[WC] ZrCo6Ge6 (P6/mmm), +1.6% biaxial strain in the (11-20) plane: volume per atom = 13 Å³/atom; vs experiment: unstrained ZrCo6Ge6 (P6/mmm): volume 13.32 Å³/atom (diffraction)
[rev-vdW-DF2] cubic GeSe: density = 5.615 g/cm^3, average distance from each atom to its closest neighbor = 2.820 angstrom, a-axis lattice constant = 5.639 angstrom, minimum nearest-neighbour distance for Ge = 2.820 angstrom; vs experiment: a = 5.73 Å (high-temperature cubic B1); GeSe (orthorhombic, Pnma): density 5.6 g/cm³ (298 K)
[PBEsol] Cs3As5O9 (No. 157): calculated smallest direct gap = 3.135 eV
[rSCAN] MoCl3, sheet (remark: not the ground state): maximum local spin moment = 0.805 μB
[PBEsol] SnO, 2D slab: a-axis lattice constant = 3.782 angstrom, average distance from each atom to its closest neighbor = 2.228 angstrom, height difference Δz between the highest and lowest atoms = 2.355 angstrom
[optB88-vdW] TiMo2ReS8 (No. 44): average DOS within approximately ±0.4 eV of the Fermi level = 0.180 states/eV per atom
[r2SCAN] NbTi3C4 (No. 166) (remark: doubtful: it includes the strain energy of another functional's geometry): formation energy = -1.0 eV per atom
[r2SCAN] SiGe5N8 (Pm), +1.5% uniaxial strain along [001], other dimensions held: average distance from each atom to its closest neighbor = 1.813 angstrom, min. N–1NN distance = 1.745 angstrom, first-shell N bond distance (max.) = 1.884 angstrom
[PBE0@PBE] RbLaF4 (R-3m) (remark: doubtful: the result may have an error that comes from the set-up or the analysis): calculated energy band gap = 11.6 eV
[LAK] Pb4C3Ge (No. 156) (remark: doubtful: it includes the strain energy of another functional's geometry): formation energy = 1.3 eV per atom
[LDA] In2Te5 (No. 87): elastic stiffness constant C13 = 10.66 GPa, elastic stiffness constant C33 = 58.58 GPa, elastic stiffness constant C44 = 13.25 GPa, Hill-averaged Poisson ratio = 0.213, polycrystalline P-wave velocity = 2.681 km s⁻¹, vt (polycrystal) = 1.620 km s⁻¹
[PBE] AlB2-type ZrB2, +1.2% uniaxial strain along [11-20] (remark: without LO-TO splitting): highest optical phonon frequency at Γ = 760 1/cm
[PBEsol] Ba3AlAs3 (No. 64): volume per atom = 32 Å³/atom; vs experiment: volume 32.33 Å³/atom (200 K, diffraction)
[PBE] Ga2YB3N6 (No. 156): volume per atom = 10 Å³/atom
[SCAN] Mn2Pt2GaBi (No. 160), no spin: calculated energy band gap = 0.0 eV
[PBEsol] h-ScN (No. 194), -3% uniaxial strain along [0001], other dimensions held: E(ε) − E(0) = 16.30 meV per atom, σ_uniaxial (tensile > 0) = -13.74 GPa
[SevenNet-0 (machine-learned potential)] TiCr2Ta3C6 (P3) (remark: without LO-TO splitting): highest optical phonon frequency at Γ = 697 1/cm
[PET-MAD-S 1.6+D3(BJ) (machine-learned potential)] ordered In0.5Ga0.5N (No. 26), -1% uniaxial strain along [001]: volume per atom = 13 Å³/atom
[PBEsol] ordered InGa0.5Al0.5O3 (No. 187): calculated smallest direct gap = 2.107 eV
[PBEsol] ordered Ba0.8Sr0.2O (No. 139): mh* (harmonic average over directions) = 1.029 m0
[PET-MAD-S 1.6 (machine-learned potential)] marcasite-type RuTe2, +1.2% uniaxial strain along [100]: softest optical mode frequency at q = 0 (negative if unstable) = 103.6 1/cm
[PBEsol] NaCdSb (No. 62), -1.2% biaxial strain in the (100) plane (remark: doubtful: the gap is so narrow that the bands may be crossed or inverted): calculated energy band gap = 0.1 eV
[LDA] ordered W0.75Mo0.25S0.5Se1.5 (No. 6), +3% uniaxial strain along [010]: calculated smallest direct gap = 1.197 eV
[PBE] ordered Ta0.5Nb0.5Bi (No. 5): formation energy = 0.4 eV per atom
[r2SCAN] SrBaTi2O6 (Amm2): density = 5.552 g/cm^3, a-axis lattice constant = 7.870 angstrom, lattice parameter b = 5.618 angstrom, c = 5.637 angstrom, mean radius of the first coordination shell around the barium site = 2.755 angstrom
[PBEsol] NiV2O6 (No. 2): a-axis lattice constant = 4.743 angstrom, lattice parameter b = 7.057 angstrom, c = 8.686 angstrom, density = 4.514 g/cm^3, average distance from each atom to its closest neighbor = 1.727 angstrom, min. V–1NN distance = 1.626 angstrom; vs experiment: a = 4.791, b = 7.13, c = 8.825 Å (powder X-ray diffraction, on the paper's own axes)
[MACE-MPA-0+D3(BJ) (machine-learned potential)] ordered Ge0.5Si0.5O2 (No. 9): volume per atom = 18 Å³/atom
[PBEsol] B4NP2As (Amm2), at 8 GPa: a-axis lattice constant = 3.062 angstrom, lattice parameter b = 6.153 angstrom, c = 8.654 angstrom, density = 3.954 g/cm^3, average distance from each atom to its closest neighbor = 1.767 angstrom, min. As–1NN distance = 1.917 angstrom
[PBEsol] ordered ZnS0.75Se0.25 (No. 156), at 4.5 GPa: softest optical mode frequency at q = 0 (negative if unstable) = 46.15 1/cm
[LDA] Ge2NCl, 2D slab, +2% biaxial strain in its plane: CBM depth below vacuum = 4.2 eV
[PBEsol] HfZrTi2O8 (P-4m2), -0.8% biaxial strain in the (110) plane: a-axis lattice constant = 3.885 angstrom, c = 10.01 angstrom, density = 5.425 g/cm^3, average distance from each atom to its closest neighbor = 1.974 angstrom, min. Ti–1NN distance = 1.959 angstrom, first-shell Ti bond distance (max.) = 1.975 angstrom
[SevenNet-l3i5 (machine-learned potential)] AuAgSn8 (No. 21), +1.5% biaxial strain in the (001) plane: E(ε) − E(0) = 1.881 meV per atom, avg. in-plane stress (+ = tension) = 0.740 GPa